Computed values

r2SCAN meta-GGA gives cubic indium germanide InGe (space group F-43m, No. 216) an atomic volume of 29.0 Å³ per atom.
DFT (PBE) predicts that Ga5AlN6 (space group R3) has an atomic volume of 11.6 Å³ per atom.
PBE+D3(BJ) gives monoclinic ordered Cd0.5Hg0.5ClBr (space group P2_1/m, No. 11) (+1.6% strain applied along the [010] axis) an atomic volume of 27.9 Å³ per atom.
DFT (PBEsol) gives AgCu2Al (space group R3m) (at 4.5 GPa) an atomic volume of 13.1 Å³ per atom.
PW91 predicts that monoclinic ordered GeS0.5Te0.5 (space group Cm, No. 8) has an atomic volume of 24.5 Å³ per atom.
DFT (PBEsol) gives NaCl-type lithium hydride (-1% equibiaxial strain in (001)) an atomic volume of 7.7 Å³ per atom. In the lab, unstrained LiH (Fm-3m) shows a volume of 8.45 Å³/atom (diffraction).
PET-OMAD-S (machine-learned potential) gives tetragonal Cd3SeTe2 (space group I-4m2, No. 119) (-2.4% strain applied along the [100] axis) an atomic volume of 31.9 Å³ per atom.
DFT (PBE) predicts that orthorhombic GeO5W (space group Pmma, No. 51) (+1% strain applied along the [100] axis) has an atomic volume of 11.2 Å³ per atom.
PET-MAD-S 1.6 (machine-learned potential) gives cubic cesium tin iodide (space group Pm-3m, No. 221) (-2.4% equibiaxial strain in (111)) an atomic volume of 47.2 Å³ per atom. Experiment gives unstrained CsSnI3 (Pnma) a volume of 43.59 Å³/atom (300 K, diffraction).
DFT-LDA gives rhombohedral BiSbSe2Te (space group R3m, No. 160) (-1.5% equibiaxial strain in (0001)) an atomic volume of 27.8 Å³ per atom.
DFT-LDA predicts that cubic sodium iodide (NaI) (space group Fm-3m, No. 225) (+2.4% equibiaxial strain in (110)) has an atomic volume of 31.4 Å³ per atom. Measurements on unstrained NaI (Fm-3m) find a volume of 33.90 Å³/atom (diffraction).
PBE+D3(BJ) gives Bi2Sb2SeTe5 (space group Cm) an atomic volume of 31.6 Å³ per atom.